Computed values

At the PBE level, the (111) face of cubic magnesium stannide (7.8 Å thick film) shows a computed energy gap of 0.5 eV. In the lab, bulk Mg2Sn (antifluorite, Fm-3m) shows a band gap of 0.21 eV (298 K).

According to PBE, the (100) face of Al<sub>5</sub>As<sub>2</sub>Sb<sub>3</sub> in I-4m2 (6.3 Å thick film) has a computed energy gap of 0.0 eV.

At the r2SCAN level, HfW in Pm-3m shows a computed energy gap of 0.0 eV.

At the HSE06@PBE level, the (010) face of Ga<sub>2</sub>AlPAs<sub>2</sub> in Imm2 (17.8 Å thick film) shows a computed energy gap of 1.5 eV.

According to HSE06@PBE, Na<sub>3</sub>LiGa<sub>4</sub>S<sub>8</sub> in P-4 has a computed energy gap of 3.7 eV.

At the LAK level, Ge2Sb2Te5 in P-1 shows a computed energy gap of 0.0 eV. Experiment gives Ge2Sb2Te5 (amorphous) an optical gap of 0.7 eV (Tauc gap, r = 2, approximate, Tauc plot).

According to PBE0, InGa<sub>3</sub>AlP<sub>2</sub>As<sub>3</sub> in Cm has a computed energy gap of 2.5 eV.

According to PBE0@PBE, a sheet of Bi3SbTe6 has a computed energy gap of 1.8 eV.

At the BLYP level, the (11-20) surface of MgZnO2 in R3m (4.8 Å film) shows a computed energy gap of 2.1 eV. As measured, Mg0.5Zn0.5O (alloy) has a band gap of 4.5 eV (film).

At the optB88-vdW level, a 2D slab of W<sub>3</sub>S<sub>4</sub>Se<sub>2</sub> in Cm (2L) shows a computed energy gap of 1.1 eV.

At the HSE06@PBE level, the (100) face of InAlP<sub>2</sub> in P-4m2 (18.0 Å thick film) shows a computed energy gap of 1.8 eV. In the lab, In0.5Al0.5P (zincblende random alloy, F-43m) shows a smallest direct gap of 2.6 eV (film, low-temperature optical absorption).

At the PBE0@PBE level, a 2D slab of antimony trisulfide in Pnma (1L) shows a computed energy gap of 2.4 eV. Experiment gives bulk Sb2S3 (orthorhombic stibnite, Pnma) a band gap of 1.7 eV (single crystal, optical absorption).